PBE+D3(BJ) run on 2H-WSSe [#186], +2% isotropic strain within the (0001) plane (remark: without LO-TO splitting) finished: highest zone-center phonon frequency = 408 cm-1; vs experiment: WSSe (P3m1): highest zone-centre phonon 422 cm⁻¹ (film, 1 layer, 10 K, Raman)
LDA run on Ge₂SbAsTe₅ [#156] finished: volume = 26.9 Å³/atom
GFN1-xTB (tight binding) run on Ge2Si3 [R3m], +3% biaxial strain in the (0001) plane, other dimensions held finished: hole mass (harmonic mean over directions) = 0.269 m_e, energy relative to the unstrained cell = 21.57 meV/atom, mean in-plane stress, positive in tension = 4.539 GPa
LDA (VWN) run on ZnEuSi [#71], +1.6% isotropic strain within the (100) plane finished: density of states within about 0.2 eV of the Fermi level = 1.313 states/eV per atom, spin polarisation near the Fermi level = 86.07 %, largest spin moment on one atom = 6.658 μB
PBEsol run on Zr2Ti2CN3 [R3m] finished: volume = 10.8 Å³/atom
r²SCAN+D3(BJ)-ATM run on VTiO₄ [#119], I4̄m2 symmetry prior to optimization (remark: doubtful: it includes the strain energy of another functional's geometry) finished: formation energy = -2.93 eV/atom
MACE-MPA-0 (machine-learned potential) run on Sn₄S₅Se₃ [#8], ordering with Cm symmetry, 46% of pairs unlike (remark: doubtful: it includes the strain energy of another functional's geometry) finished: formation energy = -0.35 eV/atom
CHGNet 0.3.0 (machine-learned potential) run on Ga₃SbAs₂ [#119] (remark: without LO-TO splitting) finished: highest zone-center phonon frequency = 150 cm-1